Relaxed structures from a DFT study of Be on Pb's site in Pb2ZrTiO6 (R3m)

They can include metastable forms and reference structures, such as a clean host or a free molecule. Learned potentials proposed many of the starting structures, and made any amorphous part.

A periodic cell (1 Be, 36 O, 11 Pb, 6 Ti and 6 Zr atoms, charge +4), relaxed in HSE06 with forces of up to 0.12 eV/Å left:
60
Lattice="5.7339 -6.621 -4.7477 -2.867 8.2762 -4.7477 5.7339 6.621 4.7477" pbc="T T T"
Be 3.276 2.453 -8.591
O 1.755 2.521 -7.855
O 4.328 2.423 -7.415
Ti 2.98 1.629 -6.111
O 1.34 5.638 -5.306
O 7.129 5.69 -5.321
O 4.271 5.787 -5.268
O 5.78 -1.883 -5.219
O 4.156 0.703 -5.166
O 2.749 3.184 -5.161
Pb 0.198 3.425 -5.032
Pb 2.997 -1.702 -4.901
Pb 5.834 3.311 -4.813
Zr 2.944 4.873 -3.947
Zr 5.759 -0.031 -3.842
O 8.046 7.798 -3.349
O 5.654 1.735 -2.875
O 2.465 6.633 -2.907
O 4.238 -0.919 -2.827
O 7.223 -0.88 -2.806
O 1.188 4.116 -2.817
O 4.402 4.137 -2.84
O 7.158 4.173 -2.812
O 4.317 8.858 -2.788
O 1.663 9.181 -2.789
O -1.503 5.521 -2.743
Pb 8.642 1.477 -2.583
Pb 5.983 -3.063 -2.539
Pb 5.703 6.516 -2.462
Pb 3.135 1.452 -2.449
Pb 0.414 6.073 -2.228
Ti 2.89 -1.691 -1.479
Ti 8.692 -1.626 -1.502
Ti 5.753 3.328 -1.512
Ti 2.964 8.328 -1.527
Ti 0.016 2.925 -1.342
O 9.805 2.6 -0.774
O 1.236 7.355 -0.705
O 7.101 7.422 -0.708
O 4.305 12.262 -0.725
O 8.593 -0.038 -0.617
O 4.181 2.52 -0.592
O 4.174 7.268 -0.595
O 3.062 -0.092 -0.507
O 7.016 2.387 -0.513
O 5.681 4.896 -0.501
O 2.93 9.756 -0.301
O 0.93 1.844 -0.195
Pb 5.647 -0.127 -0.104
Pb 3.083 4.899 -0.064
Zr 2.848 11.588 0.632
Zr 8.461 1.635 0.729
Zr 5.799 6.684 0.853
Zr 3.013 1.59 0.962
O 8.592 3.283 1.813
O 2.755 3.394 1.831
O 5.543 8.455 1.849
O 4.241 5.712 1.861
O 7.224 5.719 1.858
Pb 5.904 3.59 2.053

A periodic cell (1 Be, 36 O, 11 Pb, 6 Ti and 6 Zr atoms, charge -1, net moment 1 μB), relaxed in HSE06 with forces of up to 0.14 eV/Å left:
60
Lattice="5.7339 -6.621 -4.7477 -2.867 8.2762 -4.7477 5.7339 6.621 4.7477" pbc="T T T"
O 3.16 0.272 -7.921
O 4.088 2.585 -7.608
Ti 2.849 1.703 -6.209
O 4.324 0.849 -5.372
O 5.663 -1.706 -5.306
O 4.321 5.698 -5.342
O 1.444 5.781 -5.306
O 7.103 5.754 -5.345
O 2.801 3.2 -5.203
Pb -0.019 3.426 -4.82
Pb 5.794 3.393 -4.816
Pb 2.924 -1.636 -4.749
Zr 5.695 0.049 -3.894
Zr 2.874 5.02 -3.94
Zr 8.607 5.037 -3.937
Be -1.756 8.012 -3.865
O 7.117 -0.971 -2.873
O 4.151 -0.71 -2.878
O 5.826 1.801 -2.942
O 4.26 3.965 -2.854
O 1.3 4.175 -2.883
O 7.008 4.23 -2.853
O 2.939 6.72 -2.897
O 4.16 9.162 -2.899
O 1.447 8.999 -2.841
O 7.08 8.93 -2.656
Pb 5.933 -3.143 -2.531
Pb 8.676 1.769 -2.473
Pb 2.94 1.908 -2.549
Pb 0.2 6.489 -2.414
Pb 5.731 6.724 -2.404
Ti 2.841 -1.678 -1.514
Ti 8.685 -1.638 -1.514
Ti 0.027 3.253 -1.495
Ti 5.778 3.342 -1.523
Ti 2.86 8.311 -1.502
O 4.316 2.289 -0.618
O 10.063 2.412 -0.591
O 7.147 2.505 -0.607
O 1.499 2.618 -0.627
O 7.248 7.238 -0.579
O 1.511 7.307 -0.591
O 4.347 7.5 -0.611
O 4.269 12.053 -0.638
O 8.439 -0.051 -0.544
O 5.592 4.899 -0.533
O 2.709 9.817 -0.475
O 2.277 -0.161 -0.144
Pb 5.89 0.086 -0.066
Pb 2.841 5.012 -0.033
Zr 2.909 1.653 0.828
Zr 8.766 1.585 0.857
Zr 5.736 6.633 0.9
O 2.797 3.407 1.832
O 8.612 3.369 1.768
O 7.124 5.592 1.879
O 4.112 5.831 1.866
O 5.769 8.383 1.856
O 4.272 10.657 1.876
Pb 5.985 3.304 2.184

A periodic cell (1 Be, 36 O, 11 Pb, 6 Ti and 6 Zr atoms, charge +4), relaxed in HSE06 with forces of up to 0.11 eV/Å left:
60
Lattice="5.7339 -6.621 -4.7477 -2.867 8.2762 -4.7477 5.7339 6.621 4.7477" pbc="T T T"
O 4.131 2.677 -7.501
O 3.047 0.075 -7.265
Ti 2.765 1.79 -6.361
O 7.455 5.965 -5.353
O 2.622 3.359 -5.253
O 4.77 5.213 -5.308
O 1.497 5.968 -5.269
O 5.498 -1.7 -5.222
O 4.69 1.403 -5.21
O 1.644 0.711 -4.95
O 5.443 7.962 -4.897
Pb 5.725 3.304 -4.677
Zr 2.832 4.919 -3.889
Zr 5.819 -0.086 -3.799
Zr 8.664 5.216 -3.792
O 3.268 -3.25 -2.953
O 7.042 4.211 -2.998
O 1.33 8.692 -2.973
O 4.055 -0.665 -2.909
O 5.998 1.747 -2.912
O 4.351 3.887 -2.943
O 3.215 6.763 -2.936
O 7.279 -1.094 -2.757
Pb 8.412 2.04 -2.75
O 3.923 9.725 -2.759
Pb 2.872 1.591 -2.694
O 1.355 4.19 -2.725
O 0.25 1.552 -2.602
Pb 5.651 6.586 -2.607
O 6.989 8.907 -2.566
Pb 5.81 -3.398 -2.539
Pb -0.085 6.798 -2.413
Pb 2.841 11.565 -2.277
Ti 2.932 -1.691 -1.51
Ti 0.087 3.423 -1.512
Ti 2.757 8.137 -1.523
Ti 8.755 -1.52 -1.383
Ti 5.695 3.261 -1.444
O 4.402 12.002 -0.655
O 2.677 -0.084 -0.636
O 10.164 2.008 -0.644
O 4.408 2.292 -0.629
O 7.279 2.589 -0.617
O 5.527 4.931 -0.592
O 1.589 7.127 -0.58
O 4.348 7.673 -0.553
O 2.137 9.82 -0.623
O 1.508 2.807 -0.353
Pb 5.699 9.916 -0.225
Pb 5.652 0.058 -0.088
Pb 2.888 4.764 -0.095
Pb 8.547 4.947 -0.104
Zr 2.775 1.517 0.766
Zr 8.655 1.676 0.826
Zr 5.755 6.568 0.771
O 3.65 3.369 1.759
O 6.871 5.1 1.809
O 4.303 10.57 1.891
O 4.272 6.316 2.376
Be 4.946 7.533 3.13

A periodic cell (1 Be, 36 O, 11 Pb, 6 Ti and 6 Zr atoms, charge +2), relaxed in HSE06 with forces of up to 0.15 eV/Å left:
60
Lattice="5.7339 -6.621 -4.7477 -2.867 8.2762 -4.7477 5.7339 6.621 4.7477" pbc="T T T"
O 3.046 0.182 -7.555
O 1.565 2.615 -7.438
O 4.444 2.486 -7.285
Ti 2.754 1.758 -6.362
O 7.18 5.551 -5.405
O 4.41 5.636 -5.28
O 1.502 5.718 -5.285
O 4.403 0.718 -5.16
O 5.64 -1.936 -5.093
Pb 2.859 -1.4 -4.992
O 2.955 3.158 -5.023
Pb 5.524 3.288 -5.018
Zr 8.565 5.27 -3.991
Zr 5.828 -0.015 -3.87
Zr 2.804 4.953 -3.906
O 0.328 1.841 -3.054
O 3.101 -3.168 -2.952
O 7.387 -1.006 -2.85
O 6.284 1.772 -2.92
O 3.051 6.741 -2.883
O 1.73 -0.742 -2.823
Pb 2.667 1.641 -2.759
O 4.436 4.113 -2.708
O 7.213 4.328 -2.659
O 1.604 9.14 -2.656
Pb 5.475 -3.181 -2.598
O 4.476 -0.794 -2.595
Pb 8.351 2.512 -2.598
O 1.386 4.222 -2.638
Pb 5.515 6.696 -2.579
O 4.362 9.152 -2.636
Pb -0.23 6.81 -2.519
Ti 0.104 3.338 -1.597
Ti 8.515 -1.782 -1.539
Ti 2.808 -1.644 -1.537
Ti 2.787 8.161 -1.55
Ti 5.629 3.405 -1.44
Be 9.85 0.383 -1.275
O 9.941 1.932 -1.096
O 1.429 2.422 -0.552
O 7.332 2.518 -0.615
O 1.539 7.157 -0.634
O 4.381 7.297 -0.555
O 7.295 7.321 -0.568
O 4.414 12.272 -0.578
O 4.482 2.309 -0.504
O 8.745 -0.207 -0.356
O 3.033 -0.155 -0.324
Pb 5.454 -0.01 -0.333
O 5.691 4.798 -0.249
Pb 2.767 4.986 -0.208
Pb 5.462 9.921 -0.222
O 2.897 9.551 -0.024
Zr 2.726 1.613 0.791
Zr 8.54 1.648 0.879
Zr 5.742 6.65 0.864
O 3.118 3.424 1.773
O 4.286 10.665 1.966
Pb 5.458 3.195 2.051
O 4.397 6.088 2.277

A periodic cell (1 Be, 36 O, 11 Pb, 6 Ti and 6 Zr atoms, charge +3, net moment 1 μB), relaxed in DD-RSH-CAM with forces of up to 0.13 eV/Å left:
60
Lattice="5.7339 -6.621 -4.7477 -2.867 8.2762 -4.7477 5.7339 6.621 4.7477" pbc="T T T"
Be 2.917 1.898 -8.434
O 2.984 0.356 -7.916
O 4.26 2.501 -7.767
O 1.679 2.452 -7.574
Ti 2.767 1.702 -6.042
O 4.292 0.787 -5.403
O 7.123 5.728 -5.408
O 4.302 5.85 -5.336
O 1.481 5.895 -5.273
O 4.888 -4.541 -5.199
O 2.965 3.295 -5.201
O 5.73 -1.916 -5.136
Pb 3.01 8.038 -4.903
Pb 5.681 3.354 -4.744
Zr 5.743 -0.144 -4.047
Zr 8.466 5.116 -4.006
Zr 2.842 4.965 -3.844
O 4.169 -0.733 -2.868
O 5.726 1.712 -2.936
O 7.126 4.106 -2.883
O 4.446 4.165 -2.863
O 3.077 6.76 -2.893
O 7.246 -0.789 -2.841
O -1.367 4.427 -2.817
Pb 8.177 1.646 -2.663
O 1.43 4.179 -2.669
Pb -0.387 6.858 -2.731
O 1.61 9.053 -2.728
O 4.438 9.087 -2.674
Pb 5.969 -3.332 -2.477
Pb 3.273 1.501 -2.496
Pb 5.52 6.619 -2.426
Ti -0.085 3.602 -1.913
Ti 2.953 -1.611 -1.485
Ti 8.622 -1.553 -1.505
Ti 5.781 3.401 -1.466
Ti 2.833 8.272 -1.444
O 2.965 0.014 -0.554
O 4.297 2.521 -0.595
O 7.265 2.531 -0.592
O 4.399 12.318 -0.637
O 8.522 -0.031 -0.518
O 5.764 4.923 -0.511
O 1.543 7.431 -0.471
O 4.347 7.394 -0.537
O 0.011 1.117 -0.411
O 7.216 7.444 -0.443
O 3.026 9.853 -0.402
Pb 5.391 10.02 -0.447
Pb 2.981 5.009 -0.029
Pb 8.444 4.991 0.016
Zr 3.141 1.603 0.928
Zr 8.61 1.602 0.899
Zr 5.707 6.832 0.986
O 2.715 3.391 1.719
O 8.715 3.404 1.803
O 5.615 8.599 1.822
O 4.242 5.704 1.878
O 7.184 5.694 1.877
Pb 5.824 3.687 2.193

A periodic cell (1 Be, 36 O, 11 Pb, 6 Ti and 6 Zr atoms, charge +2), relaxed in DD-RSH-CAM with forces of up to 0.30 eV/Å left:
60
Lattice="5.7339 -6.621 -4.7477 -2.867 8.2762 -4.7477 5.7339 6.621 4.7477" pbc="T T T"
Be 2.962 2.154 -8.552
O 2.996 0.414 -7.929
O 4.298 2.537 -7.768
O 1.698 2.515 -7.639
Ti 2.774 1.664 -6.127
O 4.279 0.763 -5.424
O 7.146 5.719 -5.4
O 2.951 3.263 -5.251
O 4.316 5.827 -5.348
O 1.45 5.859 -5.255
O 5.758 -1.854 -5.164
Pb 3.049 7.981 -4.873
Pb 5.717 3.341 -4.724
Zr 5.787 -0.101 -4.015
Zr 8.495 5.159 -3.963
Zr 2.774 4.87 -3.844
O 4.17 -0.773 -2.875
O 5.649 1.723 -2.932
O 7.105 4.147 -2.884
O 4.421 4.151 -2.892
O 3.037 6.682 -2.913
O 7.254 -0.801 -2.85
O -1.365 4.37 -2.78
Pb -0.358 6.829 -2.686
O 1.619 9.04 -2.747
O 4.402 9.021 -2.731
O 1.424 4.019 -2.646
Pb 5.99 -3.369 -2.546
Pb 3.276 1.519 -2.505
Pb 8.455 1.497 -2.52
Pb 5.464 6.551 -2.477
Ti -0.132 3.49 -1.781
Ti 2.961 -1.622 -1.465
Ti 8.627 -1.636 -1.518
Ti 5.832 3.368 -1.491
Ti 2.847 8.28 -1.446
O 2.967 0.009 -0.552
O 8.51 -0.049 -0.564
O 10.229 2.283 -0.551
O 4.287 2.528 -0.609
O 7.254 2.513 -0.601
O 4.325 7.359 -0.579
O 4.386 12.33 -0.604
O 5.737 4.91 -0.537
O 1.522 7.44 -0.498
O 7.21 7.437 -0.51
O 3.041 9.85 -0.426
O 0.054 1.698 -0.308
Pb 5.403 9.948 -0.324
Pb 2.996 4.989 -0.063
Pb 8.541 4.975 0.043
Zr 3.168 1.602 0.907
Zr 8.618 1.605 0.889
Zr 5.729 6.76 0.932
O 2.738 3.401 1.738
O 5.508 8.538 1.731
O 8.623 3.397 1.833
O 4.219 5.73 1.853
O 7.185 5.684 1.876
Pb 5.918 3.627 2.224

A periodic cell (1 Be, 36 O, 11 Pb, 6 Ti and 6 Zr atoms), relaxed in DD-RSH-CAM with forces of up to 0.12 eV/Å left:
60
Lattice="5.7339 -6.621 -4.7477 -2.867 8.2762 -4.7477 5.7339 6.621 4.7477" pbc="T T T"
O 3.203 0.239 -7.954
O 4.168 2.51 -7.681
Ti 2.865 1.703 -6.24
O 4.317 0.815 -5.356
O 7.122 5.748 -5.356
O 4.301 5.764 -5.362
O 5.732 -1.689 -5.307
O 2.902 3.252 -5.304
O 1.351 5.806 -5.29
Pb 5.789 3.341 -4.771
Pb -0.025 3.394 -4.776
Zr 2.91 5.041 -3.94
Zr 8.614 5.008 -3.94
Be -1.691 7.941 -3.915
Zr 5.589 0.008 -3.842
O 7.135 -0.929 -2.906
O 5.846 1.757 -2.932
O 4.336 4.006 -2.893
O 1.415 4.091 -2.914
O 7.097 4.144 -2.878
O 2.929 6.718 -2.893
O 1.512 9.048 -2.877
O 4.229 9.092 -2.909
O 4.09 -0.796 -2.763
O 7.143 8.954 -2.699
Pb 6.007 -3.243 -2.521
Pb 2.749 2 -2.536
Pb 8.414 1.735 -2.44
Pb 5.723 6.794 -2.386
Pb 0.161 6.449 -2.344
Ti 2.847 -1.702 -1.47
Ti 8.693 -1.615 -1.486
Ti -0.054 3.232 -1.48
Ti 5.71 3.365 -1.509
Ti 2.844 8.302 -1.501
O 4.324 12.137 -0.69
O 8.471 -0.017 -0.568
O 4.301 2.374 -0.626
O 7.127 2.492 -0.604
O 10.032 2.484 -0.564
O 1.468 2.575 -0.625
O 5.693 4.915 -0.554
O 7.261 7.312 -0.593
O 1.501 7.376 -0.575
O 4.35 7.478 -0.609
O 2.81 9.864 -0.535
O 2.339 -0.263 -0.239
Pb 5.908 0.106 -0.01
Pb 2.727 5.049 -0.01
Pb 8.48 4.972 0.019
Zr 2.933 1.679 0.822
Zr 8.773 1.613 0.889
Zr 5.677 6.639 0.921
O 2.741 3.374 1.844
O 8.568 3.393 1.831
O 7.126 5.612 1.85
O 4.382 10.717 1.848
O 4.129 5.755 1.861
O 5.794 8.386 1.87
Pb 5.911 3.328 2.226

A periodic cell (1 Be, 36 O, 11 Pb, 6 Ti and 6 Zr atoms, charge +1, net moment 1 μB), relaxed in DD-RSH-CAM with forces of up to 0.17 eV/Å left:
60
Lattice="5.7339 -6.621 -4.7477 -2.867 8.2762 -4.7477 5.7339 6.621 4.7477" pbc="T T T"
O 3.147 0.299 -7.923
O 4.177 2.507 -7.655
Ti 2.959 1.632 -6.189
O 7.129 5.749 -5.371
O 4.298 5.77 -5.355
O 5.732 -1.691 -5.296
O 4.316 0.812 -5.298
O 2.866 3.239 -5.332
O 1.34 5.822 -5.273
Pb 5.857 3.339 -4.794
Pb 2.811 -1.564 -4.717
Pb 2.979 8.276 -4.746
Zr 2.907 4.979 -3.97
Zr 8.603 5.046 -3.923
Be -1.675 7.945 -3.899
Zr 5.658 0.004 -3.816
O 7.173 -0.936 -2.882
O 5.874 1.768 -2.921
O 4.328 3.989 -2.892
O 1.378 4.108 -2.907
O 7.08 4.174 -2.877
O 2.904 6.681 -2.902
O 1.514 9.028 -2.875
O 4.223 9.073 -2.898
O 4.108 -0.78 -2.759
O 7.163 9.001 -2.751
Pb 6.004 -3.285 -2.542
Pb 8.52 1.737 -2.495
Pb 2.767 1.957 -2.507
Pb 0.276 6.423 -2.367
Pb 5.662 6.685 -2.383
Ti 2.843 -1.701 -1.462
Ti 8.67 -1.596 -1.483
Ti -0.039 3.239 -1.458
Ti 5.702 3.353 -1.534
Ti 2.862 8.325 -1.497
O 4.304 12.157 -0.679
O 8.491 -0.011 -0.57
O 4.3 2.373 -0.636
O 7.149 2.516 -0.591
O 10.02 2.481 -0.574
O 1.459 2.56 -0.615
O 5.657 4.927 -0.596
O 7.258 7.313 -0.626
O 1.505 7.373 -0.569
O 4.333 7.469 -0.607
O 2.794 9.863 -0.512
O 2.352 -0.261 -0.225
Pb 2.782 5.032 -0.012
Pb 5.68 10.02 -0.007
Zr 2.944 1.677 0.827
Zr 8.555 1.741 0.762
Zr 5.697 6.652 0.908
O 2.754 3.371 1.842
O 4.359 10.724 1.834
O 8.583 3.392 1.856
O 7.137 5.626 1.853
O 4.148 5.758 1.856
O 5.757 8.396 1.86
Pb 5.812 3.427 2.257

A periodic cell (1 Be, 36 O, 11 Pb, 6 Ti and 6 Zr atoms, charge +4), relaxed in DD-RSH-CAM with forces of up to 0.14 eV/Å left:
60
Lattice="5.7339 -6.621 -4.7477 -2.867 8.2762 -4.7477 5.7339 6.621 4.7477" pbc="T T T"
Be 3.256 2.487 -8.564
O 1.746 2.551 -7.838
O 4.309 2.456 -7.406
Ti 2.983 1.648 -6.095
O 1.343 5.647 -5.322
O 7.144 5.724 -5.316
O 4.293 5.773 -5.278
O 5.764 -1.905 -5.233
O 4.165 0.693 -5.204
O 2.747 3.193 -5.148
Pb 0.23 3.463 -4.994
Pb 2.994 -1.709 -4.887
Pb 5.844 3.325 -4.775
Pb 2.755 8.151 -4.818
Zr 2.966 4.88 -3.937
Zr 5.75 -0.028 -3.845
O 8.037 7.838 -3.302
O 4.219 -0.92 -2.853
O 5.644 1.723 -2.876
O 7.144 4.166 -2.852
O 2.477 6.622 -2.913
O 7.206 -0.897 -2.818
O 1.214 4.126 -2.829
O 4.416 4.124 -2.849
O -1.46 5.44 -2.794
O 4.285 8.867 -2.803
O 1.631 9.125 -2.806
Pb 5.993 -3.045 -2.527
Pb 8.642 1.45 -2.547
Pb 3.14 1.456 -2.425
Pb 5.72 6.518 -2.429
Pb 0.42 6.034 -2.219
Ti 2.894 -1.685 -1.491
Ti 8.695 -1.64 -1.495
Ti 5.747 3.322 -1.508
Ti 2.96 8.321 -1.542
Ti 0.002 2.913 -1.319
O 9.806 2.573 -0.759
O 1.239 7.303 -0.716
O 7.107 7.436 -0.693
O 4.309 12.284 -0.744
O 8.582 -0.031 -0.637
O 4.197 2.508 -0.592
O 4.18 7.274 -0.607
O 3.058 -0.088 -0.528
O 7.027 2.399 -0.532
O 5.675 4.897 -0.521
O 2.91 9.759 -0.351
O 0.924 1.851 -0.171
Pb 3.094 4.917 -0.046
Zr 2.859 11.562 0.607
Zr 8.448 1.627 0.727
Zr 5.796 6.703 0.856
Zr 3.001 1.598 0.977
O 8.564 3.292 1.789
O 2.776 3.399 1.843
O 4.223 5.729 1.848
O 7.211 5.711 1.845
O 5.563 8.447 1.879
Pb 5.935 3.613 2.052

A periodic cell (1 Be, 36 O, 11 Pb, 6 Ti and 6 Zr atoms, charge -1, net moment 1 μB), relaxed in DD-RSH-CAM with forces of up to 0.13 eV/Å left:
60
Lattice="5.7339 -6.621 -4.7477 -2.867 8.2762 -4.7477 5.7339 6.621 4.7477" pbc="T T T"
O 3.177 0.258 -7.927
O 4.125 2.542 -7.596
Ti 2.861 1.718 -6.214
O 4.305 0.822 -5.368
O 4.308 5.739 -5.353
O 5.686 -1.699 -5.337
O 7.089 5.747 -5.333
O 1.431 5.751 -5.312
O 2.844 3.209 -5.217
Pb -0.032 3.426 -4.79
Pb 5.789 3.393 -4.79
Pb 2.894 -1.635 -4.721
Zr 2.868 5.036 -3.951
Zr 5.682 0.057 -3.892
Zr 8.605 5.039 -3.944
Be -1.72 7.985 -3.858
O 7.131 -0.96 -2.903
O 4.177 -0.777 -2.897
O 5.768 1.792 -2.938
O 4.268 3.984 -2.87
O 1.321 4.134 -2.898
O 7.024 4.177 -2.872
O 2.906 6.721 -2.901
O 1.483 9.027 -2.869
O 4.191 9.12 -2.911
O 7.12 8.946 -2.672
Pb 5.93 -3.125 -2.506
Pb 2.934 1.968 -2.533
Pb 8.654 1.787 -2.435
Pb 0.189 6.47 -2.38
Pb 5.725 6.732 -2.357
Ti 2.83 -1.686 -1.514
Ti 8.693 -1.634 -1.506
Ti 0.029 3.251 -1.493
Ti 5.772 3.35 -1.526
Ti 2.851 8.302 -1.506
O 8.464 -0.035 -0.566
O 4.294 2.341 -0.621
O 10.043 2.446 -0.597
O 7.122 2.483 -0.627
O 1.481 2.605 -0.62
O 5.632 4.91 -0.556
O 1.487 7.347 -0.6
O 7.23 7.28 -0.585
O 4.327 7.477 -0.613
O 4.253 12.065 -0.642
O 2.739 9.823 -0.515
O 2.299 -0.164 -0.133
Pb 5.898 0.103 -0.032
Pb 2.824 5.008 0.005
Zr 2.91 1.659 0.837
Zr 8.785 1.574 0.862
Zr 5.734 6.637 0.912
O 2.772 3.41 1.844
O 8.562 3.352 1.76
O 4.293 10.662 1.85
O 7.135 5.606 1.867
O 4.131 5.794 1.863
O 5.741 8.377 1.866
Pb 5.997 3.283 2.194

A periodic cell (1 Be, 36 O, 11 Pb, 6 Ti and 6 Zr atoms, charge +4), relaxed in DD-RSH-CAM with forces of up to 0.14 eV/Å left:
60
Lattice="5.7339 -6.621 -4.7477 -2.867 8.2762 -4.7477 5.7339 6.621 4.7477" pbc="T T T"
O 4.146 2.676 -7.491
O 3.027 0.107 -7.272
Ti 2.752 1.794 -6.358
O 7.46 5.938 -5.365
O 2.642 3.368 -5.257
O 4.791 5.208 -5.315
O 1.49 5.942 -5.274
O 5.53 -1.715 -5.215
O 4.701 1.419 -5.216
O 1.608 0.737 -4.965
O 5.468 7.969 -4.888
Pb 5.719 3.314 -4.681
Zr 2.825 4.894 -3.872
Zr 5.843 -0.097 -3.783
Zr 8.663 5.248 -3.782
O 3.251 -3.233 -2.961
O 4.369 3.893 -2.951
O 7.062 4.194 -3.027
O 1.335 8.678 -2.984
O 4.074 -0.677 -2.903
O 5.995 1.759 -2.929
O 3.196 6.75 -2.937
O 3.913 9.745 -2.783
O 7.3 -1.094 -2.748
Pb 2.887 1.575 -2.66
Pb 8.393 2.092 -2.74
O 1.353 4.16 -2.733
O 0.214 1.56 -2.612
Pb 5.613 6.588 -2.572
O 7.012 8.951 -2.571
Pb 5.821 -3.421 -2.504
Pb -0.096 6.818 -2.371
Pb 2.844 11.56 -2.259
Ti 2.947 -1.709 -1.511
Ti 5.691 3.265 -1.456
Ti 0.089 3.418 -1.509
Ti 2.739 8.132 -1.514
Ti 8.766 -1.509 -1.37
O 10.155 2.018 -0.663
O 2.118 9.789 -0.65
O 4.395 12.013 -0.668
O 2.702 -0.09 -0.645
O 4.413 2.29 -0.65
O 7.277 2.608 -0.635
O 5.527 4.929 -0.603
O 1.575 7.121 -0.584
O 4.331 7.666 -0.579
O 1.519 2.781 -0.378
Pb 5.684 9.925 -0.183
Pb 5.651 0.055 -0.066
Pb 2.885 4.73 -0.068
Pb 8.546 4.943 -0.064
Zr 2.769 1.499 0.761
Zr 8.655 1.683 0.822
Zr 5.753 6.568 0.777
O 3.68 3.343 1.741
O 6.866 5.107 1.795
O 4.308 10.604 1.884
O 4.273 6.305 2.393
Be 4.919 7.546 3.103

A periodic cell (1 Be, 36 O, 11 Pb, 6 Ti and 6 Zr atoms, charge +2), relaxed in DD-RSH-CAM:
60
Lattice="5.7339 -6.621 -4.7477 -2.867 8.2762 -4.7477 5.7339 6.621 4.7477" pbc="T T T"
O 3.049 0.17 -7.518
O 1.534 2.581 -7.452
O 4.417 2.455 -7.321
Ti 2.737 1.776 -6.387
O 7.194 5.603 -5.409
O 4.424 5.648 -5.252
O 1.527 5.768 -5.276
O 4.472 0.734 -5.154
O 5.697 -1.925 -5.145
O 2.982 3.19 -5.075
Pb 5.466 3.295 -4.965
Pb 2.869 -1.336 -4.947
Zr 8.563 5.3 -3.996
Zr 2.8 4.95 -3.904
Zr 5.853 -0.006 -3.84
O 0.322 1.824 -3.045
O 3.087 -3.191 -2.91
O 7.38 -1.053 -2.857
O 6.316 1.754 -2.89
O 1.724 -0.755 -2.826
O 3.076 6.698 -2.841
Pb 2.633 1.634 -2.738
O 4.457 4.062 -2.747
O 1.401 4.176 -2.669
O 7.236 4.318 -2.69
O 1.611 9.092 -2.677
O 4.345 9.121 -2.69
Pb 5.45 -3.15 -2.562
O 4.477 -0.837 -2.643
Pb 8.354 2.527 -2.597
Pb 5.489 6.716 -2.575
Pb -0.24 6.824 -2.463
Ti 0.1 3.343 -1.622
Ti 8.52 -1.783 -1.512
Ti 2.797 -1.653 -1.536
Ti 2.795 8.148 -1.524
Ti 5.642 3.406 -1.422
Be 9.823 0.396 -1.314
O 9.913 1.939 -1.138
O 1.434 2.419 -0.566
O 7.328 2.561 -0.602
O 1.578 7.145 -0.603
O 4.428 7.36 -0.568
O 4.421 12.307 -0.555
O 4.5 2.339 -0.47
O 7.349 7.343 -0.524
O 8.73 -0.192 -0.398
O 3.038 -0.122 -0.378
Pb 5.419 -0.012 -0.262
O 5.703 4.839 -0.3
Pb 2.706 4.934 -0.182
Pb 5.424 9.898 -0.206
O 2.923 9.552 -0.054
Zr 2.692 1.599 0.786
Zr 8.519 1.658 0.871
Zr 5.739 6.64 0.853
O 3.111 3.384 1.8
O 4.309 10.653 1.937
Pb 5.411 3.148 2.055
O 4.378 6.107 2.249

A periodic cell (36 O, 12 Pb, 6 Ti and 6 Zr atoms), relaxed in HSE06 with forces of up to 0.16 eV/Å left:
60
Lattice="5.7339 -6.621 -4.7477 -2.867 8.2762 -4.7477 5.7339 6.621 4.7477" pbc="T T T"
O 4.179 2.472 -7.624
Ti 2.894 1.66 -6.23
O 5.693 -1.645 -5.329
O 4.265 0.848 -5.298
O 2.85 3.312 -5.323
O 1.396 5.809 -5.3
O 4.29 5.801 -5.31
O 7.149 5.81 -5.321
Pb 2.88 -1.623 -4.732
Pb 5.741 3.294 -4.741
Pb -0.023 3.367 -4.737
Pb 2.912 8.276 -4.743
Zr 5.76 -0.018 -3.871
Zr 2.871 4.968 -3.868
Zr 8.589 4.984 -3.856
O 7.222 -0.895 -2.864
O 4.173 -0.843 -2.874
O 5.65 1.735 -2.873
O 1.305 4.128 -2.87
O 4.336 4.058 -2.866
O 7.059 4.067 -2.868
O 2.812 6.711 -2.871
O 8.582 6.724 -2.866
O 1.498 9.043 -2.862
O 4.216 9.034 -2.881
O 7.201 9.024 -2.863
Pb 5.874 -3.324 -2.43
Pb 3.045 1.67 -2.443
Pb 8.679 1.724 -2.423
Pb 0.103 6.584 -2.433
Pb 5.78 6.74 -2.425
Ti 2.894 -1.648 -1.476
Ti 8.614 -1.632 -1.484
Ti 0.031 3.304 -1.476
Ti 5.76 3.349 -1.481
Ti 2.865 8.303 -1.481
O 2.836 -0.001 -0.566
O 8.57 0 -0.577
O 4.28 2.494 -0.565
O 7.137 2.496 -0.565
O 10.021 2.479 -0.568
O 5.692 4.959 -0.563
O 7.161 7.441 -0.559
O 1.423 7.464 -0.556
O 4.282 7.462 -0.573
O 2.854 9.927 -0.573
O 4.288 12.41 -0.561
O 1.392 2.513 -0.544
Pb 0.023 0.022 0.006
Pb 2.928 4.965 0.002
Zr 2.893 1.65 0.877
Zr 8.615 1.678 0.884
Zr 5.743 6.651 0.891
O 2.809 3.4 1.88
O 8.555 3.412 1.882
O 4.202 5.74 1.87
O 7.198 5.706 1.879
O 5.682 8.382 1.894
O 4.332 10.691 1.868
Pb 5.808 3.392 2.328
